crystal	symmetry	case	functional	remark	result	expt.
SnMnSrBaO6	P3m1, No. 156	-	PBE	-	density 5.393 g/cm³; mean distance to the nearest neighbour 2.114 Å; lattice constant a 5.782 Å; lattice constant c 5.259 Å; mean distance from Ba to its 9 nearest neighbours 2.891 Å; mean distance from Sr to its 9 nearest neighbours 2.827 Å	-
CrCoS2Br2	-	sheet	PET-OMat-S (machine-learned potential)	-	energy of formation -0.6 eV/atom	-
titanium tin sulfide TiSnS4	P2/m, No. 10	two-dimensional (2D) nanosheet, 2-layer-thick film	LDA	-	cleavage energy 0.4 J/m2	-
Ge3N4	I-43d	C substituting for N, 1 in 16	PBEsol	-	lattice constant a 6.832 Å; mean distance from the doped site to its 3 nearest neighbours 1.900 Å; change in volume per atom 1.051 %	-
scandium indium gallium oxide ScIn2GaO6	P-6m2, No. 187	-	PBE	-	shear modulus (Hill average) 63.93 GPa; Young's modulus (Hill average) 169.0 GPa; elastic constant C11 247.2 GPa; elastic constant C12 144.2 GPa; elastic constant C13 101.1 GPa	-
SnSiGe2 (11-20)	R3m, No. 160	4.2 Å thick hydrogen-passivated film	LAK	doubtful: it includes the strain energy of another functional's geometry	surface energy relative to the bulk and H2 molecules 0.164 J/m²	-
Ge5Sn (100)	I-4m2, No. 119	6.2 Å thick hydrogen-passivated film	PBEsol	-	surface energy relative to the bulk and H2 molecules 0.376 J/m²	-
tantalum tin sulfide TaSnS2	P6_3/mmc, No. 194	neutral Vac_{Sn}, 32-atom host supercell, chemical potentials taken from the elemental phases	PW91	doubtful: it includes the strain energy of another functional's geometry	defect formation energy 0.6 eV	-
rocksalt PbSe	Fm-3m, No. 225	As_{Se}, sublattice concentration 1/16	r2SCAN	doubtful	substitution energy 1.5 eV	-
Nb-Mo compound NbMo2	Fmmm, No. 69	-	PBEsol	-	lattice constant a 3.167 Å; lattice constant b 4.507 Å; lattice constant c 13.42 Å; density 9.872 g/cm³; mean distance to the nearest neighbour 2.703 Å; shortest distance between two atoms 2.678 Å	-
Sb4AsTe4Br	-	neutral Vac_{Te} (site 2 of 4) in a sheet, 20-atom host supercell	PBE	-	computed widest gap near the Fermi level 0.223 eV; computed gap between filled and empty levels 0.000 eV	-
yttrium copper germanide YCu2Ge2	I4/mmm, No. 139	(100) surface, 6.0 Å slab	PBEsol	-	work function 4.2 eV	-
tin cadmium telluride SnCdTe2	R-3m, No. 166	-	PBE	-	volume 30 Å³/atom	-
Ga4SeS3	Pm, No. 6	neutral Vac_{Ga} (site 4 of 4), 32-atom host supercell, chemical potentials taken from the elemental phases	PET-OMat-S (machine-learned potential)	-	defect formation energy 2.2 eV	-
Al-Cu compound AlCu	-	(110) thin film, with a thickness of about 14 Å	PBEsol	-	lattice constant a 3.236 Å; lattice constant b 4.010 Å; mean distance to the nearest neighbour 2.556 Å; height between the outermost atoms 12.29 Å	-
rhenium silver chloride ReAg2Cl6	R-3, No. 148	two-dimensional (2D) nanosheet, 1-layer slab	SevenNet-l3i5 (machine-learned potential)	doubtful: it includes the strain energy of another functional's geometry	energy of formation -0.6 eV/atom	-
corundum-type Ga2O3	-	-	PBEsol	-	computed widest gap near the Fermi level 2.333 eV; computed gap between filled and empty levels 2.333 eV	band gap 5.1 eV (α, corundum)
In2CO	P3m1, No. 156	-	SevenNet-0 (machine-learned potential)	-	volume 17 Å³/atom	-
cobalt nickel platinum silicide CoNiPtSi6	Imm2, No. 44	-	PBEsol	-	energy of formation -0.5 eV/atom	-
Co4GeSi3	R3, No. 146	neutral Vac_{Si}, 32-atom host supercell	PBEsol	doubtful: the moment doesn't fit the electron count, so bands are partly filled on this k-mesh	computed gap between filled and empty levels 0.000 eV	-
Co-Ag-Al compound CoAgAl	P3m1, No. 156	Pb_{Ag}, sublattice concentration 1/9	MACE-MPA-0 (machine-learned potential)	-	substitution energy 0.2 eV	-
zinc-blende CdTe	F-43m	(110) surface, 6.9 Å film	HSE06@PBE	-	computed band gap 2.2 eV	bulk CdTe (zinc blende, F-43m): band gap 1.5 eV
CuPt-ordered GaInSb2 (11-20)	-	6.7 Å slab	r2SCAN	-	ionization energy 4.8 eV	-
Na-Pb compound Na3Pb2	C2/m, No. 12	(110) surface, 5.1 Å slab	PBE	doubtful: it includes the strain energy of another functional's geometry	surface energy 0.3 J/m2	-
TaMo3S4Se4	P3m1	-	PBE	-	density of states within about 0.4 eV of the Fermi level 0.210 states/eV per atom	-
pyrite-type OsS2	-	-	PET-OMat-S (machine-learned potential)	-	volume 15 Å³/atom	volume 14.79 Å³/atom (diffraction)
Cs2O	R-3m	(11-20) surface, 10.6 Å film	HSE06@PBE	-	computed band gap 1.8 eV	Cs2O (R-3m): band gap 2.0 eV (n-type)
In2TeSe	C2/m, No. 12	-	HSE06@PBE	-	computed band gap 1.1 eV	-
B1 LiF	-	O_{F}, sublattice concentration 1/27	PBE	-	substitution energy 4.6 eV	-
Cs4AgAu3O4	Fmm2	-	PBE	doubtful: it includes the strain energy of another functional's geometry	energy of formation -0.8 eV/atom	-
copper zinc tin sulfide Cu2ZnSnS4	I-42m, No. 121	neutral Cu_{Sn}, 32-atom host supercell, chemical potentials taken from the elemental phases	MACE-MPA-0+D3(BJ) (machine-learned potential)	-	defect formation energy 1.4 eV	-
2H-ZnSe	-	-	HSE06@PBE	-	computed band gap 2.4 eV	band gap 2.8 eV (wurtzite, 0 K, direct)